Computed values

Formula & Space group & System & Theory & Result & expt. \\
\hline
Co4Ni15OsPt20 (121) & I4/m & slab: large & r²SCAN & adsorption energy of N by r2SCAN -0.59 eV; adsorption energy of O by r2SCAN 0.04 eV; adsorption energy of N less that of O by r2SCAN -0.63 eV & - \\
Sr7PtSn8O24 & P4mm & - & r²SCAN & bulk modulus 155 GPa & - \\
Fe2Al & P-3m1 & (01-11) surface & RPBE & adsorption energy of O by RPBE -0.65 eV & - \\
In2TiO5 (indium titanate) & Pnma & (203)-oriented surface & r²SCAN & surface energy 1.18 J/m2 & - \\
NaLiNb2Te4 & C2/m & - & r2SCAN+rVV10 & volume 24.3 Å³/atom & - \\
MgCu4Sn-type LuMgNi4 & - & - & r²SCAN & shear modulus 69 GPa; Young's modulus 178 GPa & - \\
tetragonal argentic oxide & - & - & DD-r2SCANH with spin-orbit coupling & calculated band gap 0.52 eV & AgO (P21/c): band gap = 1.1 eV (upper end of a quoted experimental range) \\
Ba6Cu4Sc3InO10S4 & Amm2 & - & r²SCAN & bulk modulus 92 GPa & - \\
MgNi2O3 & Immm & - & HSE06 & formation energy -1.93 eV/atom & - \\
TiSi2 (titanium disilicide) & I4_1/amd & (118)-oriented surface & r²SCAN & surface energy 1.70 J/m2 & - \\
Mo16N21 & P-62m & - & r²SCAN & volume 10.1 Å³/atom & - \\
Fe2CoSn & Cmcm & - & r²SCAN & largest atomic moment 2.88 μB; magnetisation 1.53 T; size of the spin polarisation at Fermi level 29 %; lead of parallel spins over the best other order 36 meV per magnetic atom & - \\
GdSnMoI7O24 & P1 & - & HSE06 & calculated band gap 3.79 eV & - \\
wurtzite GaSb & P63mc & - & r²SCAN & electronic permittivity by r2SCAN 13.97 & GaSb (F-43m): electronic permittivity = 14.4 (optical dielectric constant) \\
Ru3Ga & C2/m & - & r²SCAN & density 11.37 g/cm³; energy above competing phases 84 meV/atom; cohesive energy 5.51 eV/atom; states at Fermi level 0.87 per eV per atom & - \\
InOBr (indium oxide bromide) & Pmmn & Zn dopant on an In site & r2SCAN+rVV10, against HSE06's band edges & defect's acceptor level, above the valence-band top 1.36 eV; defect's deepest level, from the nearer band edge 1.36 eV & - \\